Simulation summary

A (010) slab of platinum silicide (about 7 Å thick) was studied in PBE, where its work function Φ equals 4.87 eV. Within r2SCAN, Au_Sn (site 2 of 2) in PbSn2O3 [P21/m] (1 in 8) (remark: doubtful: it includes the strain energy of another functional's geometry) is found to have a substitution energy E_sub of 2.60 eV. In experiments on In0.25Ga0.75As (alloy, F-43m), the band gap is 1.18 eV (film, strained on GaAs, optical measurement). Si_As (site 1 of 8) in InGa3As4 [Cm] (1 in 24) was studied in r2SCAN, where its computed largest gap near E_F equals 0.369 eV and its computed E_LUMO − E_HOMO equals 0.000 eV. Within PBEsol, a nanosheet of Hf2VSe6 is found to have a work function Φ of 5.54 eV. zirconia (1 0 0) [Pca21] (10.6 Å film) was studied in PBE, where its ionization potential equals 7.08 eV. Experiment gives GaSe (phase not stated) an ionisation energy of 5.4 eV. A nanosheet of 3R-gallium selenide (2 layers) was studied in rev-vdW-DF2, where its ionization potential equals 5.66 eV. A neutral O vacancy in Y2O3 [P6/mmm] (30-atom cell) was studied in LDA (remark: doubtful: the moment doesn't fit the electron count, so bands are partly filled on this k-mesh), where its total spin moment m_s of the cell equals 0.538 μ_B and its maximum local spin moment equals 0.152 μ_B. AlInN2 [P-4m2] was studied in PBEsol, where its modulus of rigidity (Hill average) equals 78.72 GPa, its isotropic Young's modulus in the Voigt–Reuss–Hill (VRH) scheme equals 204.0 GPa, its ΔE_mix vs. F-43m InN and F-43m AlN equals 53.01 meV per atom, its ν_VRH equals 0.296, its isotropic aggregate V_P equals 7.010 km s⁻¹ and its transverse sound velocity v_t of the polycrystalline aggregate equals 3.776 km s⁻¹. Co3Ni2Si10 (1 0 0) [C2/m] (11.0 Å film) was studied in LDA, where its density of states within about 0.2 eV of the Fermi energy equals 0.372 states/eV per atom. Ga4As3P [P-43m] was studied in r2SCAN, where its enthalpy of formation equals -0.47 eV atom⁻¹. The (100) surface of HfNiSi2 [Pmn21] (3.8 Å film) was studied in PBE, where its work function Φ equals 4.50 eV. Within PBE, Vac_N× (next to 2 Nb and 4 V) in NbVN2 [Pmma] (32-atom cell) is found to have an average outward displacement of the defect's nearest neighbors of 0.026 Å and a largest host-atom relaxation distance of 0.063 Å. V_C× in Ta3CN2 [R32] (24-atom cell) was studied in r2SCAN, where its average outward displacement of the defect's nearest neighbors equals 0.024 Å and its largest host-atom relaxation distance equals 0.027 Å. When TiO2 (C2/m) is measured, the density is 3.73 g/cm³ (TiO2(B), monoclinic) and a = 12.197, b = 3.754, c = 6.535 Å (on the paper's own axes). titanium dioxide(B) was studied in PBE, where its crystal density equals 3.634 g/cm3, its ⟨d_NN⟩ equals 1.861 Å, its lattice constant a equals 12.27 Å, its b-axis length equals 3.756 Å, its cell length c equals 6.625 Å and its conventional-cell β equals 107.0 deg. GeSi3 [Cm] was studied in GFN1-xTB (tight binding), where its computed largest gap near E_F equals 0.376 eV and its computed E_LUMO − E_HOMO equals 0.376 eV. Within PBEsol, SiGe5C6 [P31m] is found to have a volume of 11.6 Å3/atom. beta-TaNO (0 0 1) [P21/c] (10.1 Å film) was studied in vdW-DF-cx, where its electron affinity equals 5.08 eV. GaBi2AlO6 [R3] was studied in SevenNet-l3i5 (machine-learned potential), where its volume equals 11.9 Å3/atom. Within PBEsol, HgZnTe2 [R3m] is found to have a lattice constant a of 4.448 Å and a cell length c of 43.74 Å. As measured, RbCl (Fm-3m) has a = 6.54 Å (rock salt, 298 K) and a density of 2.76 g/cm³ (cubic, 298 K). rock-salt RbCl [Fm-3m] was studied in PBEsol, where its lattice constant a equals 6.540 Å, its crystal density equals 2.871 g/cm3, its ⟨d_NN⟩ equals 3.270 Å and its mean interatomic distance between chlorine and its 6 nearest neighbouring atoms equals 3.270 Å. Rb4Al3GaO8 [P-4m2] was studied in PBEsol, where its computed bandgap equals 3.17 eV. GdYN2 (1 1 0) [P4/mmm] (4.9 Å film) was studied in PBEsol, where its ⟨d_NN⟩ equals 2.247 Å, its slab thickness d between the centres of the outermost atoms equals 2.397 Å and its closest atom–atom distance equals 2.227 Å. Within PBEsol, Mg2Cu3Si (10-10) [P63/mmc] (12.9 Å film) is found to have a density of states within about 0.2 eV of the Fermi energy of 0.296 states/eV per atom. As measured, Ga2O3 (C2/m) has a band gap of 4.9 eV (monoclinic). β-gallium oxide was studied in r2SCAN, where its computed bandgap equals 2.60 eV. NiCuAl2 (1 1 0) [P4/mmm] (4.1 Å film) was studied in PBE, where its density of states within about 0.2 eV of the Fermi energy equals 0.358 states/eV per atom. B substituting for C in Hf2TiCN2 [P3m1] (1 in 4) was studied in PBEsol, where its substitution energy E_sub equals 0.90 eV. Within HSEsol, SnSi4C5 [R3m] is found to have a computed largest gap near E_F of 1.836 eV and a computed E_LUMO − E_HOMO of 1.836 eV. rhombohedral antimony (0001) (11.0 Å film) was studied in PBEsol+SOC (remark: doubtful: it includes the strain energy of another functional's geometry), where its γ_surf equals 0.28 J m-2. Within rigid-ion Morse (force field), rock-salt zinc oxide (0 0 1) [Fm-3m] (4.3 Å film) is found to have a γ_surf of 0.99 J m-2. Ga6AlAs7 [Cm] was studied in HSE06@PBE, where its computed largest gap near E_F equals 1.377 eV and its computed E_LUMO − E_HOMO equals 1.377 eV. Within WC, a sheet of SnGeSSe3 (remark: doubtful) is found to have an electron affinity of 5.55 eV. B32 LiZn (1 1 1) (3.5 Å film) was studied in PBE, where its work function Φ equals 3.68 eV.